| crystal | space group | case | theory | remark | result | experiment |
|---|---|---|---|---|---|---|
| WMoS₂Se₂ | - | two-dimensional (2D) nanosheet, +3.2% uniaxial strain along the shortest lattice vector | rev-vdW-DF2 | - | strain energy per atom 11.11 meV per atom; uniaxial stress (tension positive) 3.510 N/m | - |
| trigonal WNb₂CrN₄ | P3̄m1 | - | revPBE | not the ground state | net magnetic moment μ 0.1 μB per atom | - |
| orthorhombic Si₂GeO₆ | C222 | +1% biaxial strain parallel to (010) | DFT-LDA | - | atomic volume 15 Å3/atom | - |
| triclinic SiPCl | P1 | under uniaxial strain of +1.6% in the [001] direction, other dimensions fixed | r²SCAN+D3(BJ) | doubtful | me* 0.84 mₑ | - |
| orthorhombic AgAuS | Cmcm | - | rSCAN | - | calculated minimum direct band gap 0.460 eV | - |
| InAlPSb | P-4m2 | -2% uniaxial strain along [100] | DFT (PBEsol) | without LO-TO splitting | highest optical phonon frequency at Γ 377 cm-1 | - |
| fcc lithium | - | +1% biaxial strain parallel to (111) | DFT (PBE) | - | N(E) within ~0.2 eV of EF 0.482 states/eV per atom; mean Fermi velocity ⟨vF⟩ 8.366 10⁵ m/s; strain energy per atom 0.528 meV per atom; direction-averaged in-plane stress σip (positive for tension) 0.354 GPa | - |
| orthorhombic SmLaRh₂Ni₂ | Imm2 | - | DFT (PBEsol) | - | N(E) within ~0.2 eV of EF 2.138 states/eV per atom; spin polarisation near the Fermi level 73.90 %; maximum site-projected spin moment 5.377 μ_B | - |
| tetragonal zirconium titanate (ZrTiO₄) | P4̄m2 | under an applied pressure of 10 GPa | rSCAN | - | atomic volume 10 Å3/atom | - |
| cadmium telluride (CdTe) | - | -2.4% biaxial strain parallel to (001) | PET-OMAD-S (machine-learned potential) | - | atomic volume 34 Å3/atom | unstrained CdTe (F-43m): volume = 34.01 Å³/atom (diffraction) |
| hexagonal Au₂HgSn | P6̄m2 | - | DFT-LDA | - | E_form -0.1 eV/atom | - |
| orthorhombic ZnB₄Sn | Pmmm | - | r2SCAN meta-GGA | - | atomic volume 11 Å3/atom | - |
| Ga2Al2B3As7 | I-4m2 | at 2.5 GPa | r²SCAN+rVV10 | - | atomic volume 18 Å3/atom | - |
| monoclinic NaLi₃H₈N₄ | C2 | under an applied pressure of 4.5 GPa | DFT (PBEsol) | - | longest N bond length in the first coordination shell 1.031 Å; volumetric strain -15.26 % | - |
| W2SSe3 | Pmn21 | -2.25% biaxial strain in the (001) plane | PBE+D3(BJ) | - | atomic volume 19 Å3/atom | - |
| TaW2MoC4 | Amm2 | - | r2SCAN meta-GGA | - | calculated density 13.45 g/cm³; ⟨dNN⟩ 2.207 Å; lattice parameter a 2.846 Å; cell length b 5.883 Å; lattice parameter c 10.22 Å; avg. NN distance at the C site (6 neighbors) 2.218 Å | - |